Calculated properties

1. Hg2Cd3S4Se (R3m): r2SCAN (remark: without LO-TO splitting) highest optical phonon frequency at Γ 290 cm^-1
2. Pt2CuAs (Fm-3m): r2SCAN ρ 14.92 g/cm^3, ⟨dNN⟩ 2.673 Å, cell parameter a 6.174 Å, avg. NN distance at the Pt site (8 neighbors) 2.673 Å
3. Hf4NbWAl6 (C2/m): PBEsol E_form -0.28 eV atom⁻¹
4. Cu2GaSi (P4/mmm): PBEsol E_form 0.05 eV atom⁻¹
5. CuGeBi (F-43m): PET-OMat-S (machine-learned potential) elastic stiffness c11 101.4 GPa, elastic stiffness c12 49.35 GPa, elastic stiffness c44 -4.83 GPa
6. elpasolite Cs2KAlF6: PBEsol bulk modulus B 41 GPa
7. ScNaF4 (P4/mmm): PBEsol lowest zone-center optical phonon frequency (negative if imaginary) 119.1 cm^-1, mean electronic dielectric constant ε∞ 2.483, directionally averaged long-wavelength refractive index 1.576, signed birefringence (nε − nω) -0.108; vs expt.: ScNaF4 (hexagonal): refractive index = 1.431 (at 589 nm, in the basal plane)
8. LiZrRuP (F-43m): PBEsol lowest zone-center optical phonon frequency (negative if imaginary) 214.8 cm^-1, mean electronic dielectric constant ε∞ 18.24, directionally averaged long-wavelength refractive index 4.271, signed birefringence (nε − nω) 0.000
9. Fe3CoMn2 (P4/mmm): PBEsol (remark: doubtful) magnetic moment 0.46 μ_B/atom
10. NbCd2Ag (P4/mmm): LDA calculated band-gap energy 0.00 eV
11. ScAgTe2 (P-3m1): GW (G₀W₀@r²SCAN) calculated band-gap energy 1.09 eV
12. Zr6PtSb2 (P-62m): MS-B86bl V/N 21.9 Å^3/atom
13. ordered Ga0.25Al0.75N (Amm2): PBEsol+D3(BJ) calculated Eg (direct) 3.184 eV; vs expt.: Ga0.25Al0.75N (alloy, wurtzite, P63mc): band gap = 5.25 eV (film, 300 K, deep-UV photoluminescence)
14. Na2ZnO2 (I4/mmm): DD-r²SCANH calculated Eg (direct) 4.747 eV
15. Zn4S2SeTe (P-4m2): r2SCAN cell parameter a 4.001 Å, lattice constant c 11.22 Å, ρ 4.921 g/cm^3, ⟨dNN⟩ 2.409 Å
16. Ag2NaInBr4 (P2/m): PBEsol VRH shear modulus G 6.90 GPa, Young's modulus (Voigt–Reuss–Hill average) 19.34 GPa, VRH Poisson's ratio 0.402, longitudinal sound speed in the polycrystalline material 2.820 km/s, isotropic aggregate VS 1.140 km/s